YCoZn4 (F-43m, #216), at 5 GPa
functional: optPBE-vdW
remark: doubtful: the gap is so narrow that the bands may be inverted
reciprocal of the direction-averaged inverse hole effective mass: 0.166 m0

Lu4Co2NiZn (R-3m)
functional: hybrid DFT (HSE06)
enthalpy of formation: -0.1 eV atom⁻¹

CO2 (P42/mnm, #136), at 1 GPa
functional: DFT (r2SCAN)
me*: 0.69 m0

RuCo3Ni3 (R3m, #160), biaxially strained by +2.25% in the (0001) plane
functional: r2SCAN+rVV10
computed band gap: 0.0 eV

C4Cl3CoO4Pb (R3, #146)
functional: rVV10
enthalpy of formation: -0.8 eV atom⁻¹

Sr2Ag2PSb (P-6m2), +1.5% biaxial strain in the (10-10) plane
functional: PET-OMAD-S (machine-learned potential)
E(ε) − E(0): 3.332 meV/atom
average in-plane stress (σxx + σyy)/2 (tensile > 0): 1.389 GPa

ordered CaCd0.5Zn0.5OS (P3m1, #156)
functional: DFT (LDA)
me*: 0.29 m0

NbTe4 (P4/mcc, #124)
functional: DFT (PBEsol)
computed band gap: 0.0 eV
expt.: band gap 0 eV (metallic, no gap)

Co3CuNi4 (P4/mmm, #123)
functional: SevenNet-0 (machine-learned potential)
enthalpy of formation: 0.1 eV atom⁻¹

AuPd4 (I4/mmm, #139)
functional: DFT (r2SCAN)
bulk modulus: 178 GPa

stannite-type Cu2CdSiTe4, biaxially strained by -2.4% in the (110) plane
functional: hybrid DFT (HSE06)
me*: 0.20 m0

Pt2Ge3Se5 (R-3m, #166)
functional: r2SCAN+rVV10
remark: doubtful
N(E) within ~0.2 eV of EF: 0.418 states/eV per atom

PtAg3 (Pm-3m, #221)
functional: DFT (PBEsol)
remark: without LO-TO splitting
highest optical phonon frequency at Γ: 188 1/cm

Mn2Pd12BiSb (I4/mmm, #139), opposite spins on successive (101) layers
functional: DFT (PBEsol)
net magnetic moment μ: 0.0 μB per atom

C6H15Cl3CuN2O (Pna21, #33), at 1.5 GPa
functional: r2SCAN+D3(BJ)
highest spin moment of any atom: 0.629 μ_B

Y2CoNi4Si3 (P-4m2, #115), lattice fixed to that of Y2CoNi4Ge3
functional: DFT (r2SCAN)
remark: doubtful
net magnetic moment μ: 0.2 μB per atom

AcRuCoO6 (P312, #149), biaxially strained by -2% in the (10-10) plane
functional: DFT (r2SCAN)
computed band gap: 0.0 eV

ScAl2SiNO (R-3m, #166)
functional: DFT (PBEsol)
enthalpy of formation: -1.4 eV atom⁻¹

Cs2SiF6 (Fm-3m, #225), lattice fixed to that of Cs2GeF6
functional: GW (G0W0 from r2SCAN)
computed band gap: 11.0 eV

Ti4Ir2Co4NiPtAl4 (I-42m, #121), +2% [001] uniaxial strain
functional: PBEsol+DMFT
maximum dynamically screened moment of a d shell in the paramagnetic state: 0.698 μ_B
maximum instantaneous local moment of a d shell: 1.562 μ_B
quasiparticle mass enhancement: 2.101

TiNb2Ru4Al (R3m), R3m order with 50% unlike pairs
functional: hybrid DFT (HSE06)
N(E) within ~0.4 eV of EF: 0.264 states/eV per atom

Si2BGe (C2/m, #12)
functional: hybrid DFT (HSE06)
remark: doubtful: it includes the strain energy of another functional's geometry
enthalpy of formation: 1.0 eV atom⁻¹

Hg2ZnTe3 (P-3m1)
functional: DFT (PBEsol)
enthalpy of formation: -0.1 eV atom⁻¹

Co5Si6 (Immm, #71)
functional: r2SCAN+rVV10
net magnetic moment μ: 0.3 μB per atom

Ba2Ag3Se2Te2 (I4/mmm, #139)
functional: DFT (PBEsol)
cell volume per atom: 29 A^3/atom

spinel Si3N4
functional: DFT (LDA)
computed band gap: 3.3 eV
expt.: band gap 5.05 eV

Ba2BiBr (R-3m, #166)
functional: hybrid DFT (HSE06)
stiffness matrix element C33: 23.48 GPa
stiffness matrix element C44: 12.49 GPa
ν_VRH: 0.259
longitudinal acoustic velocity (polycrystalline average): 2.569 km s⁻¹
polycrystalline transverse sound velocity: 1.465 km s⁻¹
elastic Debye temperature θD: 137.5 K

B2 CaO
functional: hybrid DFT (HSE06)
unit-cell edge length a: 2.914 Å
volumetric mass density: 3.762 g/cm^3
average distance from each atom to its closest neighbor: 2.524 Å
shortest Ca nearest-neighbour distance: 2.524 Å
maximum first-shell bond length around calcium: 2.524 Å
expt.: CaO (lime, cubic, Fm-3m): density 3.32 g/cm³

SrSnSb2O8 (C2/m, #12)
functional: SevenNet-l3i5 (machine-learned potential)
isotropic shear modulus μ (Hill approximation): 23.47 GPa
VRH Young's modulus: 57.88 GPa
ν_VRH: 0.233
longitudinal acoustic velocity (polycrystalline average): 3.722 km s⁻¹
polycrystalline transverse sound velocity: 2.197 km s⁻¹
elastic Debye temperature θD: 285.0 K

Hf5ZrC2P2 (Amm2)
functional: PET-OMat-S (machine-learned potential)
cell volume per atom: 16 A^3/atom

Cd2SbCl (R3m, #160)
functional: PET-OMAD-S (machine-learned potential)
enthalpy of formation: -0.3 eV atom⁻¹

Ru3PtNiAl5 (P4mm, #99)
functional: WC
N(E) within ~0.2 eV of EF: 0.432 states/eV per atom